Simulation summary

Crystal; Space group; Functional; Remark; net magnetic moment μ [μ_B/atom]; lab value
Cu2B2S3; P31m, #157; DFT-PBE; -; 0.00; -
NaMnF4; C2/m, #12; r2SCAN+U+rVV10; the magnetic order is undecided; 0.67; -
Ba3Ir4In4; I-43m, #217; DFT (r2SCAN); -; 0.00; -
KEuO2; R-3m, #166; hybrid DFT (HSE06); -; 1.50; -
LaOsN3; R-3c, #167; DFT (r2SCAN); -; 0.00; -
vacancy-ordered double perovskite cesium hexachloroplumbate(IV); -; DFT-PBE; -; 0.00; -
cubic BaFeO3; Pm-3m, #221; r2SCAN+U; -; 0.80; saturation moment per atom = 0.7 μB (cubic perovskite, powder, in a saturating field, magnetisation)
double perovskite Pb2MgTeO6; Fm-3m, #225; DFT (r2SCAN); -; 0.00; -
Ni2F7; Cm, #8; r2SCAN+U; the magnetic order is undecided; 0.33; -
Fe2BeGe2; Pnma, #62; DFT (r2SCAN); -; 0.00; -
LaPdAuIn2; P4/nmm; DFT-PBE; -; 0.00; -
K2CoI2Br2; P-4, #81; r2SCAN+U; the magnetic order is undecided; 0.43; -